Simulation summary

compound & space group & method & remark & result & observed \\
\hline
CsNp(SO₄)₂ & #14 & r²SCAN+U & - & average net Bader charge per Cs atom 0.93 e; average net Bader charge per Np atom 2.33 e; average net Bader charge per S atom 4.07 e; average net Bader charge per O atom -1.42 e & - \\
LaNi₂Rh₃ & #191 & r2SCAN & - & Im ε_inter at ħω = 0.5 eV 105; Im ε_inter at ħω = 0.75 eV 59; Im ε_inter at ħω = 1 eV 47; Im ε_inter at ħω = 1.25 eV 46; Im ε_inter at ħω = 1.5 eV 36; Im ε_inter at ħω = 2 eV 26 & - \\
Ca2YbReO6 & P21/c & HSE06 & - & calculated Eg^dir 1.49 eV & - \\
VWAl & #63 & r2SCAN & - & optical reflectivity R at 450 nm 53 %; optical reflectivity R at 550 nm 56 %; optical reflectivity R at 633 nm 57 %; optical reflectivity R at 650 nm 57 % & - \\
FePa₂S₆ & #14 & r2SCAN & - & Néel temperature TN 20 K; mean-field estimate of the ordering temperature 34 K; asymptotic Curie temperature -75 K; energy span of the magnon dispersion 7.1 meV; highest magnon speed 4.7 km s⁻¹; min. magnon speed 1.1 km s⁻¹ & - \\
Ba3SrTc2N6 & P-3m1 & r²SCAN shifted to the HSE06 gap & - & static index of refraction (electronic only) 2.33; ε∞ 5.45; refractive index at 589 nm 2.48; optical anisotropy Δn in the long-wavelength limit 0.160; optical birefringence at 589 nm 0.142; direct absorption onset at α = 1 μm⁻¹ 2.69 eV & - \\
Ca₂Ir₂Ga₃Sn & #8 & r2SCAN & - & Fermi-level density of states g(EF) in the presence of SOC 0.45 per eV per atom & - \\
Na₅GaGe₂ & #11 & r2SCAN & - & electron m* at 26° relative to [101] 0.13 m_0; conduction-band effective mass along b 0.16 m_0; electron m* at 4° relative to [101̄] 0.22 m_0 & - \\
Sr₆Nb₂O₁₁ & #1 & r2SCAN & - & calculated Eg^dir 4.10 eV & - \\
CrMn2AlC & P4/mmm & r2SCAN & - & formation energy from the elements -0.15 eV per atom & - \\
Zr₂Co₂Ir & #71 & r2SCAN & - & 11 component of the elastic stiffness tensor in Voigt notation 262 GPa; 12 component of the elastic stiffness tensor in Voigt notation 157 GPa; 13 component of the elastic stiffness tensor in Voigt notation 132 GPa; 22 component of the elastic stiffness tensor in Voigt notation 299 GPa; 23 component of the elastic stiffness tensor in Voigt notation 142 GPa; 33 component of the elastic stiffness tensor in Voigt notation 232 GPa & - \\
TlMnGaF₆ & #149 & r²SCAN+U & - & asymptotic Curie temperature 0.010 K & - \\
Ti₂Mn₃Ge & #194 & r2SCAN & - & normalized volume derivative of the magnetic moment, (V/M)(dM/dV) 2.47; bulk modulus −V(∂P/∂V) 95.0 GPa & - \\
Ni₃Rh₇ & #2 & r2SCAN & - & g(EF) 1.24 per eV per atom & - \\
Ba₃CoMn₂O₉ & #12 & r²SCAN+U & - & effective mass of holes in the b direction 1.2 m_0; effective hole mass parallel to a 10 m_0; hole effective mass perpendicular to the ab plane 42 m_0 & - \\
CsRbV₂Br₈ & #148 & r²SCAN+U+rVV10 & - & valence-band effective DOS at 300 K 5.5e+20 cm⁻³; energy separation to the next valence band of the same spin 0.01 eV; ΔE to VB top of opposite spin 1.17 eV & - \\
Na2TlGdI6 & C2 & HSE06 & - & calculated Eg^dir 3.93 eV; calculated Eg (with SOC) 3.41 eV & - \\
V₂CoIr₅ & #55 & r2SCAN & - & mean V Bader volume 8.5 Å3; mean Co Bader volume 10.2 Å3; mean Ir Bader volume 16.0 Å3 & - \\
YbPd₂As₂ & #139 & HSE06 & - & calculated band gap 0.00 eV & - \\
Na₂BeGeS₄ & #82 & r²SCAN shifted to the HSE06 gap & - & direct absorption onset at α = 1 μm⁻¹ 4.18 eV; calculated energy difference ΔE (absorption onset minus band gap) 0.15 eV; direct absorption onset at α = 10 μm⁻¹ 4.43 eV; α_direct at λ = 589 nm 0.00 per μm; theoretical maximum power conversion efficiency of a 0.5 μm thick solar cell from direct absorption 0.0 % & - \\
Mg₂ZnBi₂ & #72 & r²SCAN+rVV10 & - & compression modulus 45 GPa & - \\
La₂MnAlO₆ & #123 & r²SCAN+U & - & n(Al 3p) per atom summed over filled states 0.6; normalized first moment of the occupied Al 3p projected density of states about EF -6.26 eV; n(O 2p) per atom summed over filled states 5.0; normalized first moment of the occupied O 2p projected density of states about EF -4.67 eV & - \\
Na₃Rh₃PuS₈ & #166 & r2SCAN & - & m* of holes parallel to the (001) plane 7.4 m_0; c-axis hole mass mh,c 15 m_0 & - \\
Y₅As₃ & #193 & r2SCAN & - & largest local spin moment inside an integration sphere 0.20 μB & - \\
La₂RuCuN & #123 & r2SCAN & - & optical reflectivity R at 450 nm 45 %; optical reflectivity R at 550 nm 58 %; optical reflectivity R at 633 nm 61 %; optical reflectivity R at 650 nm 62 % & - \\
Sc₅Co₄Si₁₀ & #127 & r2SCAN & - & formation energy from the elements -0.69 eV per atom & - \\
MgIn₃ & #123 & r2SCAN & metallic, and in good metals electrons carry most of the heat & bulk modulus divided by modulus of rigidity 5.73; longitudinal sound velocity vL 2.92 km s⁻¹; sound velocity vT (shear mode) 1.10 km s⁻¹; average speed of sound 1.25 km s⁻¹; Debye temp. 128 K; minimal lattice thermal conductivity (k_min) 0.34 W/(m·K) & - \\
CaGeBr₄ & #12 & r²SCAN+rVV10 & - & formation energy from the elements -1.42 eV per atom & - \\
LaInO₃ (lanthanum indium oxide) & #74 & r2SCAN & - & average volume per atom 14.1 Å³/atom & LaInO3 (Pnma): volume 13.97 Å³/atom (295 K, diffraction) \\
Sr₂Zn₄Ga₃Si & #115 & r2SCAN & - & reflection dip wavelength λ_dip 600 nm; R_min at the reflectivity dip 47 % & - \\
Zr₆FeZn₂ & #189 & r2SCAN & - & G-modulus 34.1 GPa; E 91.6 GPa; Poisson's ratio ν 0.34; D_calc 6.86 g/cm3; bulk modulus −V(∂P/∂V) 96.4 GPa; elastic anisotropy index Aᵁ 0.21 & - \\
CoNi₈ & #139 & r2SCAN & - & D_calc 9.13 g/cm3 & - \\